First-principles data

- Ag₅SbS₄ (Cmc2₁): PBE magnetic moment 0.00 μB per atom
- LuW (Pm-3m): r2SCAN magnetic moment 0.00 μB per atom
- CrTiTaO₆ (P4₂nm): PBE theoretical least direct gap 0.75 eV
- (C₄H₄N₂)(I₂) (C2/m): r2SCAN+D4 density 2.70 g/cm³, energy above competing phases 349 meV/atom
- ZrCuAl₂ (R-3m): r2SCAN theoretical band gap 0.00 eV
- GaTiF₆ (R-3): r2SCAN formation energy -3.27 eV per atom
- zirconium monoarsenide (ZrAs) (P6₃/mmc): PBE volume 21.0 Å³ per atom
- Sr₂BiVO₆ (Cmc2₁): HSE06 theoretical least direct gap 4.19 eV
- Fe₄NiPd₂Au (P4/mmm): r2SCAN density 10.70 g/cm³, energy above competing phases 55 meV/atom, cohesive energy 4.43 eV/atom, states at Fermi level 0.56 per eV per atom
- CaMn₇O₁₂ (Im-3): r2SCAN+U shear modulus 82.7 GPa, Young's modulus 218 GPa
- iron(II) oxide (FeO) (P4₂/mmc): HSE06 volume 12.1 Å³ per atom; vs expt.: FeO (R-3m): volume 10.05 Å³/atom (10 K, diffraction)
- RbCa(OH)₃ (R3c): r2SCAN+rVV10 density 2.94 g/cm³, energy above competing phases 24 meV/atom, cohesive energy 4.13 eV/atom
- TlBa₂TaO₆ (R-3): r2SCAN formation energy -2.68 eV per atom
- AgYTe2 (P3m1): r2SCAN shear modulus 14 GPa, Young's modulus 38 GPa
- SrBiO₂I (I4mm): HSE06 theoretical band gap 3.03 eV
- SnB₆ (Pm-3m), no spin: PBE shear modulus 76 GPa, Young's modulus 195 GPa
- BaCo2(PO4)2·H2O (C2): r2SCAN theoretical least direct gap 1.95 eV
- rock-salt BaTe (Fm-3m), start: HSE06: derived from G0W0@HSE06 widening of HSE06's gap by G0W0 0.86 eV
- Cs₂NiI₄ (Cmcm): r2SCAN+rVV10 formation energy -1.14 eV per atom
- RhPtAl₂ (P4/mmm): r2SCAN density 10.57 g/cm³, cohesive energy 5.64 eV/atom, states at Fermi level 0.388 per eV per atom
- ZnFe₂TcO₆ (R-3): r2SCAN largest atomic moment 3.81 μB, magnetisation 0.00 T
- MnZnAs (P4/nmm): r2SCAN density 6.59 g/cm³, cohesive energy 2.76 eV/atom, states at Fermi level 0.401 per eV per atom
- Na₂LaBiS₄ (I-4m2): HSE06 theoretical band gap 1.43 eV
- Co3S4 (C2/m): r2SCAN theoretical band gap 0.24 eV